First-principles data

[r2SCAN+rVV10] Sc2GeSb2Te7 (P-3m1): volume per atom = 30.8 Å³/atom
[HSE06 hybrid DFT] BaCa3Se4 (P4/mmm), at 2 GPa: volume per atom = 28.1 Å³/atom
[HSE06 hybrid DFT] NbW2TiC2 (Pm, #6): volume per atom = 12.7 Å³/atom
[r2SCAN-L] GaRu2W (Fm-3m, #225): volume per atom = 14.4 Å³/atom
[DFT (PBEsol)] YZn2 (P6/mmm, #191): volume per atom = 19.3 Å³/atom
[DFT (PBEsol)] HgCu2GeTe2SSe (Cm, #8), ε_[001] = -1.2%, uniaxial: volume per atom = 24.3 Å³/atom
[MACE-MPA-0+D3(BJ) (machine-learned potential)] Sn2ZrS2Se4 (P3m1, #156), ε_[0001] = +1.2%, uniaxial: volume per atom = 24.6 Å³/atom
[DFT (PBEsol)] CuNi4Ti (F-43m, #216): volume per atom = 11.5 Å³/atom
[r2SCAN meta-GGA] AlNiCoTi (Pmmm, #47): volume per atom = 12.3 Å³/atom
[r2SCAN meta-GGA] PtAu (P-6m2, #187): volume per atom = 20.1 Å³/atom
[DFT (PBEsol)] Pt2Hf2Sr (I4/mmm, #139): volume per atom = 22.8 Å³/atom
[PET-MAD-S 1.6+D3(BJ) (machine-learned potential)] zinc-blende gallium(III) antimonide: volume per atom = 28.4 Å³/atom
[DFT (PBEsol)] In4CdP4Se (R3m, #160): volume per atom = 25.9 Å³/atom
[SevenNet-l3i5 (machine-learned potential)] ordered Al1.5Ga0.5CO (Fmm2, #42): volume per atom = 11.8 Å³/atom
[r2SCANh] Na3SbS2Se2 (Fmm2, #42): volume per atom = 24.9 Å³/atom
[DFT (PBEsol)] ordered PbGe0.5Sn0.5 (P-4m2, #115): volume per atom = 34.8 Å³/atom
[r2SCAN meta-GGA] HfZnN2 (I4_1/amd, #141): volume per atom = 11.3 Å³/atom
[PET-OMat-S (machine-learned potential)] dipalladium silicide (P4/nmm, #129): volume per atom = 14.9 Å³/atom; vs experiment: Pd2Si (P-62m): volume = 13.94 Å³/atom (diffraction)
[r2SCAN+SOC] CuZr2As4 (P-4m2, #115), (001) in-plane biaxial strain of -0.75%: volume per atom = 18.4 Å³/atom
[r2SCAN meta-GGA] Sn2NiCaGe (I4mm, #107): volume per atom = 21.7 Å³/atom
[PET-OMAD-S (machine-learned potential)] MoTaAs2 (Imm2, #44), (100) in-plane biaxial strain of -2%: volume per atom = 16.1 Å³/atom
[DFT (PBEsol)] MoTa2N3 (R32, #155), ε_[0001] = +2%, uniaxial: volume per atom = 10.5 Å³/atom
[OFR2] TiYO (P4/nmm, #129): volume per atom = 15.1 Å³/atom
[HSE06 hybrid DFT] Hf4ZnGa (I422): volume per atom = 19.8 Å³/atom
[MS2] LaSrPSe (R3m, #160): volume per atom = 29.3 Å³/atom
[PET-OMat-S (machine-learned potential)] Co6Ga2TiSc3 (Immm, #71): volume per atom = 13.6 Å³/atom
[MACE-MPA-0 (machine-learned potential)] TiW2 (Cmmm, #65): volume per atom = 16.0 Å³/atom
[PET-OMAD-S (machine-learned potential)] Ir3Ru (Pmmm, #47): volume per atom = 13.9 Å³/atom
[DFT (PBEsol)] PtIr (I4_1/amd, #141): volume per atom = 14.5 Å³/atom
[PET-OMAD-S (machine-learned potential)] pirquitasite (AZTS) (I-4, #82), at 2 gigapascals: volume per atom = 21.6 Å³/atom
[PET-MAD-S 1.6 (machine-learned potential)] GaY2La (P4/mmm, #123): volume per atom = 29.3 Å³/atom
[r2SCAN meta-GGA] ordered SrGaAlTe0.5S3.5 (Cm, #8): volume per atom = 25.0 Å³/atom